Simulation summary

| Crystal | Symmetry | lab value | Theory | Volume [Å³/atom] |
|---|---|---|---|---|
| VCoSi | F-43m | VCoSi (Pnma): volume 12.23 Å³/atom (293 K, diffraction) | vdW-DF-cx | 13.1 |